Simulation summary

PET-OMAD-S (machine-learned potential) run on ordered In0.75Al0.25P0.75Sb0.25 in No. 160 finished: volume per atom = 26.1 Å³ per atom
rVV10 run on Mg2Ga2S2Se3 in No. 164 finished: volume per atom = 22.9 Å³ per atom
PBEsol run on wurtzite ZnTe, under biaxial strain of -2.4% in the (10-10) plane finished: volume per atom = 27.1 Å³ per atom [experimental value: unstrained ZnTe (P63mc): volume 27.59 Å³/atom (diffraction)]
r2SCAN run on ordered BaS0.5Te0.5 in No. 123 finished: volume per atom = 38.9 Å³ per atom
HSE06 run on Ag4CuAu3Sb4 in No. 121 finished: volume per atom = 20.8 Å³ per atom
r²SCAN+SOC run on Ni2AuCd in No. 123, +0.5% strain applied along the [100] axis finished: volume per atom = 14.2 Å³ per atom
PET-OMat-S (machine-learned potential) run on PdNiSn4 in P4/mmm, at 6 GPa finished: volume per atom = 20.7 Å³ per atom
BEEF-vdW run on Ga2AlSbAs2 in No. 21 finished: volume per atom = 21.4 Å³ per atom